Computed values

PBEsol gives a nanosheet of GeSb₂S₂Te₂ (remark: doubtful) an electron affinity (EA) of 4.99 eV. PBEsol predicts that Na₃Cu₅O₄ (Cm, No. 8) has a minimum first-shell coordination distance d_min of O of 1.781 angstrom and a maximum first-shell O–neighbour separation r_max of 1.862 angstrom. Stillinger-Weber (force field) predicts that wurtzite CdS (P63mc) (+1.6% biaxial strain in the (0001) plane) has an energy difference ΔE with respect to the unstrained lattice of 5.354 meV/atom and a mean biaxial stress (tension positive) of 2.110 GPa. PBE predicts that Li₁₆Sb₂N₈O (R3̄, No. 148) (under 9 GPa) has a mean atomic volume of 9.0 Å³ per atom. SevenNet-0 (machine-learned potential) gives BaAl2HfO6 (I-42m) an enthalpy of formation of -2.94 eV/atom. GFN1-xTB (tight binding) gives ordered In₀.₅Al₀.₁₂₅Ga₀.₃₇₅P₀.₇₅As₀.₂₅ (Pm, No. 6) a mean atomic volume of 24.3 Å³ per atom. MACE-MPA-0+D3(BJ) (machine-learned potential) predicts that ordered Hf₀.₅Zr₀.₅S₁.₅Se₀.₅ (P3m1, No. 156) (+2.4% (0001) biaxial strain) has an energy difference ΔE with respect to the unstrained lattice of 12.10 meV/atom and a mean biaxial stress (tension positive) of 3.402 GPa. PET-OMAD-S (machine-learned potential) predicts that HgSiSb₂ (R3m, No. 160) has a lowest ω_opt(Γ) (< 0 if imaginary) of 31.76 cm-1. PBE predicts that orthorhombic nickel germanide (Pnma, No. 62) (+1.5% (001) biaxial strain) has a mean atomic volume of 13.9 Å³ per atom. As measured, unstrained NiGe (Pnma) has a volume of 13.40 Å³/atom (diffraction). HSE06@PBE predicts that Mg2Ge2N3Cl3 (R3) (on the lattice of Cd2Ge2N3Cl3) has a calculated smallest valence-to-conduction band gap at the same k-point of 2.598 eV. PW91 predicts that RbAgCl₂ (P3̄m1, No. 164) has a lowest ω_opt(Γ) (< 0 if imaginary) of 48.76 cm-1. SevenNet-0 (machine-learned potential) predicts that ordered Sc₀.₇₅In₀.₂₅N (P4/mmm, No. 123) has a bulk elastic modulus of 196 GPa. PBE+D3(BJ) gives ordered GaTe₀.₅Se₀.₂₅S₀.₂₅ (P3m1, No. 156) a mean atomic volume of 26.4 Å³ per atom. MACE-MPA-0 (machine-learned potential) predicts that Mo₂Rh₃ (P3̄m1, No. 164) has a mean atomic volume of 14.8 Å³ per atom. rev-vdW-DF2 predicts that 1T-FeCl2 (P-3m1) (-3% biaxial strain in the (0001) plane) has a mean atomic volume of 19.5 Å³ per atom. Experimentally, unstrained FeCl2 (R-3m) has a volume of 21.91 Å³/atom (diffraction). GW (G0W0 from PBE) predicts that bulk Janus 3R-MoSSe (under 3 GPa) has a calculated E_gap of 0.85 eV. Experimentally, MoSSe (P3m1) has an optical gap of 1.68 eV (film, 1 layer, photoluminescence). HSE06 predicts that a nanosheet of ordered Hf₀.₅Ti₀.₅S₃ (remark: doubtful) has an electron affinity (EA) of 4.83 eV. PBE gives AuCu3-type YSn₃ (remark: doubtful) a mean carrier speed at the Fermi energy of 7.281 10⁵ m/s. LDA predicts that HfZr4CN4 (R-3m) (+4.5% uniaxial strain along [0001], other dimensions held) has a DOS within ~0.2 eV of EF of 0.297 states/eV per atom, an energy difference ΔE with respect to the unstrained lattice of 31.68 meV/atom and a uniaxial stress σ (positive in tension) of 19.03 GPa. PBE predicts that a sheet of MoSe2 (+2.4% uniaxial strain in its plane, at right angles to a shortest lattice vector, other dimensions held) has a CBM effective mass of 0.50 mₑ. PBE0 gives 1T-tin diselenide (under biaxial strain of +2.4% in the (0001) plane, other dimensions fixed) a calculated smallest valence-to-conduction band gap at the same k-point of 1.647 eV. Experimentally, unstrained SnSe2 (P-3m1) has a smallest direct gap of 1.62 eV (optical measurement). WC predicts that LaFeAl₂O₆ (Fm3̄m, No. 225) (remark: not the ground state; doubtful) has a DOS within ~0.2 eV of EF of 0.253 states/eV per atom and a spin polarization near EF of -62.54 %. PBEsol gives InGaAlP₃ (P3m1, No. 156) a unit cell dimension a of 3.954 angstrom, a c of 19.41 angstrom, a ρ_calc of 3.847 g/cm³, an avg. NN distance rNN of 2.384 angstrom, a minimum first-shell coordination distance d_min of Ga of 2.346 angstrom and a maximum first-shell Ga–neighbour separation r_max of 2.402 angstrom. SevenNet-l3i5 (machine-learned potential) gives ordered RuGe₀.₁₂₅Si₀.₈₇₅ (R3, No. 146) a lowest ω_opt(Γ) (< 0 if imaginary) of 80.36 cm-1.